Computed values

DFT (r2SCAN) predicts that MnZr$_{2}$Se$_{4}$ (space group C2/m) has a volume of 22.3 Å³/atom.
DFT (r2SCAN) gives SrMn$_{4}$O$_{8}$ (space group P2$_{1}$/c) a volume of 11.6 Å³/atom.
DFT (r2SCAN) predicts that MoMnAs2 (space group P21/m) has a volume of 16.6 Å³/atom.
r²SCAN+rVV10 gives ordered CdSe$_{0.75}$S$_{0.25}$ (space group Pmn2$_{1}$) a volume of 27.5 Å³/atom.
DFT (r2SCAN) gives CaCu5-type ThCo$_{5}$ a volume of 14.1 Å³/atom. Experiment gives it a volume of 14.43 Å³/atom (diffraction).
DFT (r2SCAN) gives ordered Mg$_{0.5}$Cd$_{0.5}$Te (space group P$\bar{4}$m2) a volume of 34.5 Å³/atom.
hybrid DFT (HSE06) gives vanadium dioxide(B) a volume of 11.3 Å³/atom. As measured, VO2 (C2/m) has a volume of 11.42 Å³/atom (diffraction).
DFT (r2SCAN) gives CdIn$_{2}$SnAs$_{4}$ (space group I$\bar{4}$2m) a volume of 28.4 Å³/atom.
DFT (r2SCAN) gives Rb2HfF6 (space group P-3m1) a volume of 17.1 Å³/atom. Experimentally, it has a volume of 17.43 Å³/atom (diffraction).
DFT (r2SCAN) predicts that Mg$_{2}$ZnO$_{3}$ (space group P$\bar{3}$m1) has a volume of 9.4 Å³/atom.
DFT (r2SCAN) gives V$_{3}$GaN (space group Cmcm) a volume of 11.8 Å³/atom.
DFT (r2SCAN) predicts that WMn$_{2}$B$_{4}$ (space group Immm) has a volume of 8.5 Å³/atom.
DFT (r2SCAN) predicts that Er$_{6}$Cu$_{16}$Al$_{7}$ (space group Fm$\bar{3}$m) has a volume of 15.5 Å³/atom.
r²SCAN+U gives Li5Ni3Mn2O10 (space group P-1) a volume of 8.5 Å³/atom.
optB86b-vdW predicts that Pt$_{2}$S$_{3}$ (platinum sesquisulfide) (space group R$\bar{3}$m) has a volume of 17.9 Å³/atom.
r²SCAN+rVV10 gives FeC$_{6}$N$_{2}$H$_{6}$S$_{2}$Cl$_{2}$ (space group C2/c) a volume of 12.3 Å³/atom. Experiment gives it a volume of 12.97 Å³/atom (diffraction).